Within GGA-PBEsol, Al2Te5 (C2/m) is found to have a calculated bandgap energy of 0.0 eV.
NaRhAs (P213) was studied in r²SCAN, where its D_calc equals 5.091 g/cm³, its average nearest-neighbor distance equals 2.567 Å, its cell length a equals 6.399 Å and its ⟨d_NN⟩ (Na site, 8-fold coordination) equals 3.251 Å.
Within r²SCAN, Ni3AuSn2Sb (Cm) is found to have a minimum first-shell coordination distance d_min of Au of 2.632 Å and a longest Au–X distance (X = first-shell neighbor) of 2.833 Å.
Within DFT-LDA, AuNi2Sn2 (Pmma) is found to have a ΔE_f of -0.2 eV atom⁻¹.
NbWRu2Rh2 (Imm2) was studied in HSEsol (remark: doubtful: this method may have relaxed the cell to another structure than the given one), where its D(E) averaged from about 0.2 eV below to about 0.2 eV above E_F equals 0.793 states/eV per atom.
Ge2ZrSnO6 (P4/mmm) was studied in evGW0@r²SCAN, where its calculated bandgap energy equals 1.8 eV.
Within r²SCAN, Mn2Ni3Au3 (Pmmm) is found to have a volume of 14 Å³ per atom.
Within PBEsol+DMFT, B27 titanium monosilicide (+3% [010]/[001] shear strain) is found to have a calculated bandgap energy of 0.0 eV. In the lab, unstrained TiSi (Pnma) shows a band gap of 0 eV (metallic, no gap).
Within r²SCAN, Sc4RuNi2Zn (R-3m) is found to have a D_calc of 5.836 g/cm³, an average nearest-neighbor distance of 2.719 Å, a cell length a of 4.525 Å, a lattice constant c of 22.32 Å and a ⟨d_NN⟩ (Ni site, 14-fold coordination) of 2.962 Å.
Within HSE, tetragonal LaVO4 (I41/amd) is found to have a calculated minimum direct band gap of 4.577 eV.
Al4Co5 (I4/mmm) (constrained to the Fe4Co5 lattice) was studied in r²SCAN, where its D(E) averaged from about 0.2 eV below to about 0.2 eV above E_F equals 0.502 states/eV per atom, its shear modulus (VRH average) equals 108.3 GPa, its Young's modulus E in the Hill approximation equals 274.3 GPa, its c11 equals 275.2 GPa, its c12 equals 174.1 GPa and its c13 equals 150.5 GPa.
Within r²SCAN, ordered Ga0.5Al0.5N (P3m1) (P3m1 ordering, 12% unlike pairs) is found to have a total energy with respect to the P3m1 configuration with 25% unlike-atom pairs of -0.410 meV/atom.
RuCo4NiIn2 (R-3m) was studied in PET-OMat-S (machine-learned potential), where its c44 equals 32.09 GPa, its polycrystalline Poisson's ratio ν (Hill average) equals 0.397, its polycrystalline P-wave velocity equals 4.712 km/s, its v_t (polycrystal) equals 1.945 km/s and its Θ_D (elastic) equals 274.7 K.
Ir2Rh3Pt2 (C2/m) was studied in PET-OMat-S (machine-learned potential), where its volume equals 15 Å³ per atom.
Within HSE06+D3, Ti2I5Br (Amm2) (+3% biaxial strain in the (001) plane) is found to have a calculated minimum direct band gap of 1.611 eV, an E(ε) − E(0) of 5.972 meV/atom and an average of the two in-plane principal stresses (tension taken as positive) of 0.976 GPa.
iron digermanide (FeGe2) (P4/mmm) (ferromagnetic (110) sheets with alternating magnetization) was studied in GGA-PBEsol, where its net magnetic moment μ equals 0.0 μB per atom.
Pb2ZnOsO6 (I4/m) was studied in r²SCAN, where its D(E) averaged from about 0.2 eV below to about 0.2 eV above E_F equals 0.290 states/eV per atom, its spin polarization ratio near the Fermi energy equals 99.67 % and its highest spin magnetic moment among all atomic sites equals 1.499 μB.
cubic silver orthomolybdate was studied in HSE06+BSE, where its E_b (lowest direct exciton) equals 0.699 eV and its n at 589 nm including e–h interaction equals 2.236.
Within GGA-PBEsol, CuHSe (Ama2) (remark: doubtful: the gap is so narrow that the bands may be inverted) is found to have an average electron effective mass of 0.13 m_e.
Within PET-OMat-S (machine-learned potential), Ba2Pt2Pd2Sb3 (I-4m2) is found to have a bulk modulus B of 73 GPa.
Within GGA-PBEsol, θ-Al2Cu is found to have a c33 of 194.9 GPa, a c44 of 28.70 GPa, a polycrystalline Poisson's ratio ν (Hill average) of 0.324, a polycrystalline P-wave velocity of 6.091 km/s, a v_t (polycrystal) of 3.110 km/s and a Θ_D (elastic) of 425.6 K. In experiments on it, the Poisson's ratio is 0.34 (4.2 K, ultrasonic pulse-echo) and the Debye temperature is 402 K (single crystal, from elastic constants, pulse-echo-overlap elastic constants at 4.2 K).
Within GGA-PBEsol, Pb2SrCaS4 (P2/m) is found to have a hole effective mass (harmonic mean over directions) of 0.328 m_e.
In2GaAlN4 (Imm2) (-1% biaxial strain in the (001) plane) was studied in r²SCAN, where its volume equals 13 Å³ per atom.
Zr6PdSn (P3) was studied in HSEsol, where its D(E) averaged from about 0.4 eV below to about 0.4 eV above E_F equals 0.727 states/eV per atom.
Within GGA-PBEsol, Ag5Pt2 (I4/mmm) is found to have a bulk modulus B of 154 GPa.
Within AM05, FePdNi (C2/m) is found to have a D(E) averaged from about 0.2 eV below to about 0.2 eV above E_F of 0.770 states/eV per atom, a spin polarization ratio near the Fermi energy of -61.99 % and a highest spin magnetic moment among all atomic sites of 2.889 μB.
W2CoPtNi2 (P4mm) was studied in GGA-PBEsol (remark: without LO-TO splitting), where its highest-frequency Γ mode without LO–TO splitting equals 244 cm-1.
Within HSE06+D3(BJ), WTaS4 (P-6m2) is found to have a calculated bandgap energy of 0.0 eV.
Ti2NbMoSi4 (Pmmm) was studied in MACE-MPA-0 (machine-learned potential), where its volume equals 15 Å³ per atom.
Within DD-RSH-CAM, RbNiO6I (P312) is found to have a lowest photon energy hν with α ≥ 10 μm⁻¹ of 4.848 eV, a 589 nm reflectivity of 10.29 %, a refractive index n (λ = 589 nm) of 1.944, an extinction coefficient k at 589 nm of 0.000, a refractive index n (λ = 193 nm) of 1.285 and an extinction coefficient k at 193 nm of 0.833.
Within r²SCAN, Cd4ZnSTe4 (Cm) is found to have a volume of 32 Å³ per atom.
ordered PbSe0.75Te0.25 (Pmmm) was studied in vdW-DF3-opt1 (remark: doubtful: it includes the strain energy of another functional's geometry), where its energy difference ΔE with respect to the Imm2 ordered configuration equals -4.314 meV/atom.